Simulation summary

[HSE06] tetragonal LiCuZnGeS₄ [I-4]: atomic volume = 19.3 Å^3/atom
[r²SCAN] hexagonal KFe₁₂Sn₃Sb₃ [P-62m]: atomic volume = 18.1 Å^3/atom
[r²SCANh] cubic TlGa₂₆As₂₇ [F-43m]: atomic volume = 22.8 Å^3/atom
[r²SCAN+rVV10] monoclinic Cd₂BeTe₃ [P2₁/c]: atomic volume = 30.9 Å^3/atom
[r²SCAN] monoclinic MnAl₇Nb₈O₃₁F [Pm]: atomic volume = 12.0 Å^3/atom
[r²SCAN] monoclinic Mg₄Ta₆Mo₆InGeC₉ [Cm]: atomic volume = 13.8 Å^3/atom
[r²SCAN] cubic Ti₂BeZn [Fm-3m]: atomic volume = 14.0 Å^3/atom
[r²SCAN] trigonal NaZr₂NS₂ [P-3m1]: atomic volume = 16.7 Å^3/atom
[r²SCAN+rVV10] monoclinic NaBaO(OH) [P2₁]: atomic volume = 14.7 Å^3/atom
[r²SCAN] rhombohedral Ag₂AuF [R3m]: atomic volume = 15.5 Å^3/atom
[HSE06] monoclinic Zr₃Sn₇O₂₀ [P2/c]: atomic volume = 12.0 Å^3/atom
[r²SCAN] monoclinic Ca₃YSc₈O₁₆ [Pm]: atomic volume = 11.7 Å^3/atom
[r²SCAN] BeS [P42/mnm]: atomic volume = 15.2 Å^3/atom
[r²SCAN] cubic Ta₆NiPd [Pm-3]: atomic volume = 16.8 Å^3/atom
[r²SCAN] orthorhombic Ta₄PtZn₂ [Cmmm]: atomic volume = 16.2 Å^3/atom
[HSEsol] LiMg7Hg23BS32 [P1]: atomic volume = 23.7 Å^3/atom
[HSE06] MnTiO3 [R3c]: atomic volume = 10.7 Å^3/atom [observed: MnTiO3 (R-3): volume = 10.89 Å³/atom (diffraction)]
[r²SCAN] ZnWN2 [R3m]: atomic volume = 10.6 Å^3/atom
[PBEsol] tetragonal La₅Si₂HI [I4/mcm]: atomic volume = 25.4 Å^3/atom
[r²SCAN+rVV10] cubic Zn₃WO₆ [Pa-3]: atomic volume = 11.9 Å^3/atom
[r²SCAN+rVV10] Ac3Pb4 [Cmcm]: atomic volume = 35.5 Å^3/atom
[r²SCAN] monoclinic Ba₂Sr₄C₉ [C2/m]: atomic volume = 18.4 Å^3/atom
[HSE06] scheelite-type BiAsO₄: atomic volume = 12.6 Å^3/atom [observed: volume = 12.58 Å³/atom (diffraction)]
[r²SCAN+rVV10] Ti2MoTe2S4 [R-3m]: atomic volume = 21.4 Å^3/atom
[r²SCAN] tetragonal USbSe [P4/nmm]: atomic volume = 26.4 Å^3/atom [observed: volume = 25.20 Å³/atom (diffraction)]
[r²SCAN+rVV10] monoclinic Mg₂NiS₂O₆F₈ [C2/m]: atomic volume = 12.3 Å^3/atom
[r²SCAN] tetragonal Cs₂CuPdCl₅ [P4/mmm]: atomic volume = 27.4 Å^3/atom
[r²SCAN+rVV10] monoclinic Na₆Sc₃Sb₅Se₁₅ [Cm], ISPIN = 1: atomic volume = 24.9 Å^3/atom
[r²SCAN] Ba2CdN2 [I4/mmm]: atomic volume = 24.1 Å^3/atom
[B3LYP] CaMnSiO5 [C2/c]: atomic volume = 11.1 Å^3/atom
[r²SCAN] rhombohedral NiZr₈As₄Te₈ [R-3m]: atomic volume = 24.9 Å^3/atom
[HSE06+D3] Ni4RhGaAl4 [R3m]: atomic volume = 11.6 Å^3/atom